First-principles data

Within DFT-PBEsol, sodium octafluorotantalate (Na3TaF8) [C2/c] (under 6 GPa) is found to have a calculated bandgap energy of 5.25 eV.
Within mBJ, Na4SeO5 [I4] (using the Na4TeO5 cell parameters) is found to have a calculated bandgap energy of 4.32 eV.
Sn2TiO4 [P4_2/mbc] (+4.5% biaxial strain parallel to (001), zero out-of-plane strain) was studied in PBE0, where its calculated bandgap energy equals 2.97 eV. In experiments on unstrained Sn2TiO4 (P42/mbc), the band gap is 1.5 eV (powder, surface photovoltage spectroscopy).
Tl2Ga2S3Se [R3m] was studied in HSE06+D3(BJ), where its calculated bandgap energy equals 0.83 eV.
Within DFT (LDA), Ge4Sn4S2Te5Se [P2/m] ((001)-plane biaxial strain: -1.5%) is found to have a calculated bandgap energy of 0.00 eV.
Au4CuSn4 [I-42m] was studied in DFT-PBEsol, where its calculated bandgap energy equals 0.00 eV.
Within BLYP, K2BaIrO5 [Immm] (under 2 GPa) is found to have a calculated bandgap energy of 0.00 eV.
In7Te10 [R32] (under 6 GPa) was studied in evGW0@PBEsol, where its calculated bandgap energy equals 1.37 eV.